First-principles data

EAM (force field) predicts that PdNi in #187 has a second-order elastic constant C44 of 34.74 GPa, a ν (Hill average) of 0.363, a polycrystalline longitudinal elastic wave velocity vl of 4.541 km/s, an isotropic aggregate VS of 2.103 km/s and a Debye temperature derived from elastic moduli of 298.0 K.
PET-OMat-S (machine-learned potential) gives Ru2RhNi in P3m1 a bulk modulus B0 of 250 GPa.
Tersoff (force field) predicts that Ge in P43212 has a GH of 22.03 GPa, a Young's modulus E in the Hill approximation of 54.13 GPa, an energy difference ΔE with respect to the P63/mmc phase of 484.7 meV/atom, a ν (Hill average) of 0.229, an empirically predicted hardness HV of 3.326 GPa and a polycrystalline longitudinal elastic wave velocity vl of 3.363 km/s. In experiments on Ge (Fd-3m), the shear modulus is 52 GPa (300 K), the Young's modulus is 132 GPa and the longitudinal speed of sound is 5.18 km/s (293 K). In experiments on Ge (diamond, Fd-3m), the Knoop hardness is 780 kgf/mm², or 7.65 GPa (300 K). In experiments on Ge (phase not stated), the Poisson's ratio is 0.279 (73 to 420 K).
LDA gives Ga4PAsSb2 in #82 an electron effective mass m* of 0.04 m₀.
GFN1-xTB (tight binding) gives SiC in P63/mmc (remark: without LO-TO splitting) a highest-frequency Γ mode without LO–TO splitting of 889 cm-1. When SiC (3-layer polytype, F-43m) is measured, the highest zone-centre phonon is 795 cm⁻¹ (Raman).
PBEsol predicts that LaRu3SiSb in #187 (+1.6% strain along [1-100], no Poisson relaxation) has an average nearest-neighbor distance of 2.626 Å, a shortest Si–neighbor distance in the first coordination shell of 2.455 Å and a longest Si–neighbour distance in the first coordination sphere of 2.470 Å.
bond-order (force field) predicts that CdZnTe2 in #115 (ε_[100] = -1%, uniaxial) (remark: without LO-TO splitting) has a highest-frequency Γ mode without LO–TO splitting of 237 cm-1.
PET-OMAD-S (machine-learned potential) gives MgZnSe2 in #156 (under biaxial strain of +2.4% in the (0001) plane) an energy difference ΔE with respect to the unstrained lattice of 7.688 meV/atom and a mean in-plane normal stress in the tension-positive convention of 2.023 GPa.